DFT results

Calculations on NaCu2NbS4 [Ama2] with r2SCAN+rVV10 yield an atomic volume of 23 Å³/atom. In the lab, it shows a volume of 23.76 Å³/atom (293 K, diffraction). With hybrid DFT (HSE06), we obtain for CaZnSi2O6 clinopyroxene an atomic volume of 11 Å³/atom. When it is measured, the volume is 11.18 Å³/atom (diffraction). Calculations on rhombohedral manganese bismuth telluride [R-3m] with rev-vdW-DF2 yield an atomic volume of 32 Å³/atom. Experiment gives Bi2MnTe4 (R-3m) a volume of 31.69 Å³/atom (diffraction). Calculations on monoclinic Mg7Pd2Ga2 [C2/m] with DFT (r2SCAN) yield an atomic volume of 18 Å³/atom. With r2SCAN+rVV10, we obtain for filled skutterudite NdFe4P12 an atomic volume of 14 Å³/atom. When it is measured, the volume is 14.00 Å³/atom (diffraction). With r2SCAN+rVV10, we obtain for Bi3SbTe6 [R3m] an atomic volume of 35 Å³/atom. Calculations on BaVTeO6 [P-31c] with DFT (r2SCAN) yield an atomic volume of 15 Å³/atom. With r2SCAN+rVV10, we obtain for HgBiP [P3m1] an atomic volume of 26 Å³/atom.